Simulation summary

HSE12s gives the (110) surface of CaMgAuAl (C2/m) (8.1 Å film) (remark: doubtful: it includes the strain energy of another functional's geometry) a surface energy of 1.1 J/m2.
r2SCAN+D3(BJ) gives Y2Rh2In(010) surface (Immm) (5.8 Å film) a surface energy of 1.7 J/m2.
LDA predicts that Na3InP2 (P21/c) has a computed widest gap near the Fermi level of 0.577 eV and a computed gap between filled and empty levels of 0.577 eV. In experiments on it, the band gap is 1.37 eV (powder, UV-Vis reflectance).
PBEsol gives MgTa2Se3S (Pmn21) a formation energy of -1.0 eV/atom.
HSE12s gives MgCd4Se5(010) surface (Cm) (6.4 Å film) a computed band gap of 2.6 eV.
PBEsol gives In2Al4P5As (P3m1) a bulk modulus of 77 GPa.
r2SCAN+SOC predicts that a Cl-on-P substitution (site 2 of 2) in Y6P3TeSe2 (P-1) (1 in 9) (remark: doubtful: it includes the strain energy of another functional's geometry) has a substitution energy of 1.0 eV.
PBEsol gives a Zn-on-Ga substitution (site 1 of 2) in Sc3GaO6 (R-3) (1 in 4) a substitution energy of 3.2 eV.
LDA gives a Ge-on-Al substitution in LaYGaAl (F-43m) (1 in 16) (remark: doubtful: it includes the strain energy of another functional's geometry) a substitution energy of -0.7 eV.
HSE06 predicts that the (100) surface of SrMnSi (P4/nmm) (5.9 Å film) has a density of states within about 0.2 eV of the Fermi level of 0.242 states/eV per atom, a spin polarisation near the Fermi level of -9.53 % and a largest spin moment on one atom of 3.441 μB.
HSE06 gives a Sb-on-Ta substitution in nickel tantalate (P42/mnm) (1 in 8) a computed widest gap near the Fermi level of 4.468 eV, a computed gap between filled and empty levels of 4.468 eV, a net spin moment of the cell of 8 μB and a largest spin moment on one atom of 1.760 μB.
r²SCAN predicts that Fe7Al2 (P-3m1) has a density of states within about 0.4 eV of the Fermi level of 0.543 states/eV per atom, a spin polarisation near the Fermi level of -34.46 % and a largest spin moment on one atom of 2.503 μB.
MACE-MPA-0 (machine-learned potential) gives neutral interstitial N in Cr8Co (I4/mmm) (27-atom cell, Co-rich) a formation energy of -0.4 eV.
r²SCAN gives LaYFe2CGe2 (Cm) a density of states within about 0.2 eV of the Fermi level of 0.500 states/eV per atom, a shear modulus (Hill average) of 61.09 GPa, a Young's modulus (Hill average) of 153.1 GPa, a Poisson's ratio (Hill average) of 0.253, a longitudinal speed of sound in a polycrystal of 5.194 km/s and a transverse speed of sound in a polycrystal of 2.986 km/s.
r²SCAN predicts that SrAg3Ga (I4mm) has a computed band gap of 0.0 eV.
HSE06 predicts that a thin (100)-oriented layer of gallium antimonide (about 14 Å thick, with Bi for the outermost Sb) has a computed band gap of 0.0 eV.